PdV8 (space group I4/mmm, no. 139), external pressure of 4.5 GPa by MS-PBEl => cell volume per atom 13.2 Å³/atom
PtZnYGe2 (space group F222, no. 22) by PBEsol => cell volume per atom 17.6 Å³/atom
TaHfO4 (space group I41md, no. 109) by HSE06 => cell volume per atom 12.2 Å³/atom
PdMo3 (space group Pm-3n, no. 223) by rSCAN => cell volume per atom 15.4 Å³/atom
VTaGe4 (space group C2/m) by optB88-vdW => cell volume per atom 16.0 Å³/atom
MgTiIrRh (space group F-43m) by SevenNet-l3i5 (machine-learned potential) => cell volume per atom 14.9 Å³/atom
Lu4Ba3O9 (space group R32, no. 155), -1% biaxial strain parallel to (0001) by PBEsol => cell volume per atom 15.6 Å³/atom; vs experiment: unstrained Lu4Ba3O9 (R3): volume 16.24 Å³/atom (diffraction)
InSbTe4 (space group C2/m, no. 12) by PBEsol => cell volume per atom 30.0 Å³/atom
CdPbCaO2ICl (space group Cm, no. 8) by r²SCAN+rVV10 => cell volume per atom 22.7 Å³/atom
MgCoO2 (space group P4/mmm) by LDA (remark: not the ground state; doubtful) => cell volume per atom 8.7 Å³/atom
Ni2ZrGe (space group P63/mmc, no. 194) by r2SCAN => cell volume per atom 14.2 Å³/atom
Cs2K2CdP2 (space group R-3m) by PBEsol => cell volume per atom 39.4 Å³/atom